Calculated properties

According to hybrid DFT (HSE06), AgAu$_2$Pd$_2$Zn$_2$ (C2/m, No. 12) (using the Au$_2$AgCu$_2$Zn$_2$ cell parameters) has a computed band gap of 0.00 eV. According to rVV10, AsCu$_3$Te$_4$ (I-42m, No. 121) has a computed band gap of 0.00 eV. According to r2SCAN+D3(BJ), SnSSe (C2/m) has a computed band gap of 1.23 eV. Measurements on SnSSe (alloy, P-3m1) find a band gap of 1.59 eV (nanostructure, diffuse reflectance). According to hybrid DFT (HSE06), Mg2ZrPbO6 (R3) has a computed band gap of 3.97 eV. According to hybrid DFT (HSE06), NTaV (P4/nmm, No. 129) has a computed band gap of 0.00 eV. According to r2SCAN+SOC, Ge$_4$PdSc$_5$ (P4/mmm, No. 123) has a computed band gap of 0.00 eV. According to MS-PBEl, CrRh$_6$Ru$_2$ (C2/m, No. 12) ((001) biaxial strain, ε = +2.4%) has a computed band gap of 0.00 eV. At the hybrid DFT (HSE06) level, Al$_5$Ga$_3$N$_7$P (P3m1, No. 156) shows a computed band gap of 0.00 eV. According to hybrid DFT (HSE06), lanthanum diantimonide (LaSb$_2$) (P4/nmm, No. 129) has a computed band gap of 0.00 eV. As measured, LaSb2 (Cmce) has a band gap of 0 eV (a metal, no gap). At the HSE06@PBE level, an ultrathin sheet of GeBiSbTe4 shows a computed band gap of 1.19 eV. According to revTPSS, AlNiRu$_2$ (Fm-3m, No. 225) has a computed band gap of 0.00 eV. At the DFT (r2SCAN) level, AlInMgS$_2$Te$_2$ (C2, No. 5) shows a computed band gap of 1.90 eV. At the r2SCANh level, O$_2$RbY (P6$_3$/mmc, No. 194) (under 10 GPa pressure) shows a computed band gap of 5.26 eV. According to hybrid DFT (HSE06), Ge$_4$Ni$_3$PtRh$_4$ (P-43m, No. 215) (under 9 GPa pressure) has a computed band gap of 0.00 eV. According to DFT (r2SCAN), MgMoN2 (P63/mmc) (+1.5% biaxial strain in the (0001) plane) has a computed band gap of 0.57 eV. At the evGW0@r2SCAN level, Mg$_2$S$_4$Sn (I-42m, No. 121) shows a computed band gap of 4.59 eV. In the lab, Mg2S4Sn (orthorhombic, Pnma) shows a band gap of 2.05 eV (approximate). At the DFT (r2SCAN) level, PdPtSi$_2$ (P4mm, No. 99) ([100] axis strained by +1%, remaining dimensions unchanged) shows a computed band gap of 0.00 eV. At the HSEsol level, Mg3Zn3S5Se (P1) shows a computed band gap of 3.61 eV. According to hybrid DFT (HSE06), As$_2$Cs$_3$In$_3$ (R-3m, No. 166) has a computed band gap of 0.00 eV. According to hybrid DFT (HSE06), CeFeGa$_2$ (Cmcm, No. 63) (remark: doubtful: it relaxed to a cell whose proportions differ from the given one's by over 8%) has a computed band gap of 0.00 eV. At the PBEsol+DMFT level, V$_4$W (R-3m, No. 166) (under 3 GPa pressure) shows a computed band gap of 0.00 eV. At the LMBJ level, potassium hexafluoroiridate(V) (KIrF$_6$) (R-3m, No. 166) shows a computed band gap of 1.89 eV. According to GW (G0W0 from HSE06), B$_2$Cs$_4$LiNaP$_4$ (Cm, No. 8) has a computed band gap of 3.25 eV. At the DFT (r2SCAN) level, Cr$_4$Ru (I4/m, No. 87) ((100) biaxial strain, ε = -2%) shows a computed band gap of 0.00 eV. At the PBEsol+DMFT level, Cr$_3$Mn$_2$Nb$_2$Ru (Pmmm, No. 47) shows a computed band gap of 0.00 eV. According to r2SCAN+D3(BJ), silver(I) tricyanomethanide (AgC$_4$N$_3$) (Ima2, No. 46) ((010) biaxial strain, ε = +1.6%) has a computed band gap of 3.75 eV. According to hybrid DFT (HSE06), AgBaPSe$_4$ (I-4, No. 82) has a computed band gap of 2.68 eV. According to DFT-LDA, tungsten hemiboride (W$_2$B) (I4/mcm, No. 140) (under 9 GPa pressure) has a computed band gap of 0.00 eV. When W2B (I4/mcm) at ambient pressure is measured, the band gap is 0 eV (a metal, no gap). At the r2SCAN+rVV10 level, Bi$_4$Se$_7$Si (P-3m1, No. 164) ((0001) biaxial strain, ε = -1.5%) shows a computed band gap of 0.64 eV. According to hybrid DFT (HSE06), LiNaSSe$_3$V$_2$ (C2/m, No. 12) has a computed band gap of 0.70 eV. At the DD-RSH-CAM level, C7H4Br2O (P21/m) shows a computed band gap of 4.09 eV. According to GW (G0W0 from HSE06), Cl$_2$FSn (I4/mmm, No. 139) (using the PbCl$_2$F cell parameters) has a computed band gap of 4.07 eV.